| Compound | Symmetry | measured | Method | Remark | Result |
|---|---|---|---|---|---|
| Sc6RuBi2 | P-62m | - | r²SCAN | - | E_surf for the lowest-energy termination of the most easily formed face 0.81 J/m2; electron work function for the energetically most favorable surface orientation and termination 3.82 eV |
| ilmenite zinc tin trioxide | - | optical gap 3.7 eV (at an unstated temperature, by optical absorption) | optB86b-vdW | - | theoretical minimum direct energy gap 1.51 eV |
| orthorhombic MoTaTe₄ | Pmn2₁ | - | r²SCAN+D4 | - | E_exf 21.0 meV Å⁻² |
| BaPdSn3 | I4mm | - | r²SCAN | - | compression modulus 61 GPa |
| orthorhombic Pt₃Pu₂ | Fdd2 | - | r²SCAN | - | atomic volume 20.8 Å³/atom |
| orthorhombic As₂Br₂Cd₃Hg | Pmma | - | r²SCAN | - | heat of formation -0.49 eV per atom |
| Tb2FeSi2 | C2/m | - | r²SCAN+rVV10 | 4f levels left out | theoretical VBM–CBM gap 0.00 eV |
| monoclinic Al₂GaN₃ | Cm | - | derived from HSE06, and from the study of doping limits (r²SCAN, against HSE06's band edges) | - | energy span from the hole-doping limit to the electron-doping limit 4.42 eV |